Simulation summary

DFT-HSE06 run on HoAsS (space group Pnma) (remark: 4f levels left out) finished: calculated VBM–CBM gap = 0.00 eV
DFT-r2SCAN run on TaWIr2 (space group P4/mmm) finished: calculated VBM–CBM gap = 0.00 eV
r2SCAN+U run on Ac2NiCoO6 (space group R-3) finished: calculated VBM–CBM gap = 0.12 eV
GW (G0W0 from r2SCAN) run on GaAl3N4 (space group Pm) finished: calculated VBM–CBM gap = 5.53 eV [lab value: GaAl3N4 (alloy, P63mc): band gap = 5.2 eV (film, doped, 295 K, photoluminescence)]